Formula & Space group & System & Method & Remark & V/N [Å^3/atom] & measured \\
\hline
cubic V2MoCr intermetallic & Fm-3m, no. 225 & +1.5% uniaxial strain parallel to [110] & BLYP & - & 14.0 & - \\
tetragonal ZnSiN2 & I-42d, no. 122 & under biaxial strain of -2% in the (110) plane & PBEsol & - & 9.9 & - \\
trigonal Hf3C2N & P-3m1, no. 164 & - & HSE06 & - & 12.2 & - \\
tetragonal MnZnGa intermetallic & P4/nmm, no. 129 & - & HSE06 & doubtful & 16.9 & - \\
B19 WIr & - & under biaxial strain of -1.5% in the (010) plane & HSE06 & - & 14.4 & unstrained WIr (Pmma): volume = 14.78 Å³/atom (diffraction) \\
trigonal RbMoTeO6 & P312, no. 149 & +1% uniaxial strain parallel to [0001] & PET-OMat-S (machine-learned potential) & - & 17.8 & - \\
NaCl-type CaSe & - & - & HSE06 & - & 26.2 & - \\
tetragonal beryllium zinc sulfide (BeZnS2) & P-4m2, no. 115 & - & PET-OMat-S+D3(BJ) (machine-learned potential) & - & 16.6 & - \\
monoclinic Ge3SSe2 & C2/c, no. 15 & - & r²SCAN & - & 21.4 & - \\
tetragonal cesium rubidium sulfide (Cs3RbS2) & P-4m2, no. 115 & under 0.5 GPa & LAK & - & 43.1 & - \\
orthorhombic magnesium mercury sulfide (MgHgS2) & Pmn2_1, no. 31 & - & r2SCAN-L & - & 22.4 & - \\
BaNi2Ge2O7 & I4/mmm & - & PBEsol & not the ground state & 10.6 & - \\
trigonal HfTi2S5Se & P3m1, no. 156 & - & LDA & - & 18.9 & - \\
monoclinic ScOF & - & - & PBEsol & - & 11.3 & volume = 11.46 Å³/atom (diffraction) \\
orthorhombic B3P2Sb & Imm2, no. 44 & under 6 GPa & PBEsol & - & 12.9 & - \\
LaY3Sb2Se2 & Pm & - & vdW-DF2 & - & 30.4 & - \\
rhombohedral sodium calcium lead chloride (Na2CaPbCl6) & R3, no. 146 & - & vdW-DF3-opt1 & - & 26.6 & - \\
tetragonal iron zinc germanide (Fe6ZnGe) & P4/mmm, no. 123 & - & PBEsol & - & 11.6 & - \\
hexagonal Mg4SnC2Sb & P-6m2, no. 187 & - & PBEsol & - & 17.8 & - \\
hexagonal AuZn5 intermetallic & P-62m, no. 189 & under biaxial strain of -1.5% in the (0001) plane & BEEF-vdW & - & 15.8 & - \\
trigonal zirconium tin sulfide (ZrSnS4) & P3m1, no. 156 & 1/1 superlattice & vdW-DF-C09 & - & 22.1 & - \\
tetragonal Li2BaSbP & I4mm, no. 107 & - & PET-OMat-S (machine-learned potential) & - & 23.9 & - \\
trigonal RbMgAsCl6 & P312, no. 149 & - & PBEsol & - & 29.4 & - \\
trigonal zinc tungsten fluoride (ZnWF6) & P312, no. 149 & - & LDA & - & 11.6 & - \\